Measurements on unstrained Cu2SiS3 (Cc) find a band gap of 2.56 eV (powder). Calculations on Cu2SiS3 (Imm2) (-1.5% biaxial strain in the (010) plane) with HSE06 hybrid DFT yield a theoretical smallest valence-to-conduction band gap at the same k-point of 1.353 eV, an E_strain of 3.858 meV per atom and an average in-plane normal stress (+ tensile, − compressive) of -2.353 GPa.
With GW (G₀W₀@HSE06), we obtain for KScSe2 (P-3m1) a theoretical smallest valence-to-conduction band gap at the same k-point of 3.648 eV.
Calculations on scheelite-type strontium tungstate with HISS yield a theoretical smallest valence-to-conduction band gap at the same k-point of 6.859 eV.
In the lab, unstrained Si3N4 (γ, spinel, Fd-3m) shows a band gap of 5.05 eV (direct). Calculations on gamma-silicon nitride (+1.6% axial strain in the [001] direction) with MS0 yield a theoretical smallest valence-to-conduction band gap at the same k-point of 4.004 eV.